Simulation summary

tetragonal InLiO₂, +2.4% biaxial strain parallel to (001), zero out-of-plane strain / HSE06@PBE / calculated band gap: 3.23 eV [experiment: InLiO2 (I41/amd): optical gap 4.0 eV (from a Tauc plot, at an unstated temperature, by diffuse reflectance, on a powder)]